Simulation summary

formula & space group & case & method & result & experiment \\
\hline
Sn3ICl5 & - & 2D form & HSE06@PBE & calculated smallest direct gap 3.085 eV & - \\
Pb2TiS6 & No. 164 & - & PBE+D3(BJ) & energy of formation -0.5 eV/atom & - \\
AlInSc2N4 & No. 47 & at p = 10 GPa & PBE & mean electron mass 0.27 m_e & - \\
MoS2 & - & sheet, +3% biaxial strain in its plane & PET-MAD-S 1.6 (machine-learned potential) & energy relative to the unstrained cell 26.34 meV/atom; mean in-plane stress, positive in tension 4.387 N/m & - \\
B2 AlRu & - & under uniaxial strain of -1.6% in the [001] direction & PBE & lowest optical phonon at the zone centre (negative if imaginary) 308.6 cm⁻¹ & - \\
CoRu & No. 6 & biaxial ε∥ = +0.75%, (001) plane & PBEsol & net moment 0.4 μB/atom & - \\
rutile TiO2 & P42/mnm & -1.5% biaxial strain in the (110) plane & GFN1-xTB (tight binding) & calculated smallest direct gap 1.491 eV & unstrained TiO2 (rutile, P42/mnm): smallest direct gap = 3.2 eV \\
CdSnGe2Sb4 & No. 8 & - & PBEsol & calculated band gap 0.0 eV & - \\
cubic CdSe & No. 216 & at p = 2 GPa & PET-OMAD-S (machine-learned potential) & volume 27 Å³/atom & CdSe (P63mc) at ambient pressure: volume = 28.05 Å³/atom (diffraction) \\
KBr & No. 225 & cell parameters taken from KI & GW (G0W0@PBE) & calculated band gap 6.5 eV & unstrained KBr (phase not stated): band gap = 7.5 eV (50 K) \\
Ga4Eu & No. 139 & biaxial ε∥ = +4.5%, (001) plane & LDA (VWN) & calculated band gap 0.0 eV & - \\
SnWGe2O8 & No. 10 & - & PBEsol & volume 11 Å³/atom & - \\